| crystal | symmetry | method | theoretical energy gap [eV] | experiment |
|---|---|---|---|---|
| CsBr2Cl | Pmc21 | r2SCAN+rVV10 | 2.40 | - |
| Ca2TiGeO6 | P2_1/c | HSE06 | 3.99 | - |
| Na2Pb2O3 | I213 | G0W0 with spin-orbit coupling | 1.81 | - |
| K3Ag3As2 | R-3m | HSE06 | 1.71 | - |
| chalcopyrite LiGaTe2 | I-42d | HSE06 | 2.53 | band gap 2.31 eV (chalcopyrite) |
| FeNiP4 | P2_1 | HSE06 | 1.02 | - |
| SrBrCl | P4/nmm | PBEsol | 4.38 | - |
| BeSiSb2 | P-4m2 | HSE06 | 0.36 | - |
| Y2CF | R-3m | r2SCAN | 0.00 | - |
| RbCO2Cl | C2/m | HSE06 | 5.46 | - |
| BaHSBr | P6_3mc | HSE06 | 4.78 | - |
| LaFe4Sb12 | Im-3 | r2SCAN | 0.00 | band gap 0 eV (a metal, no gap) |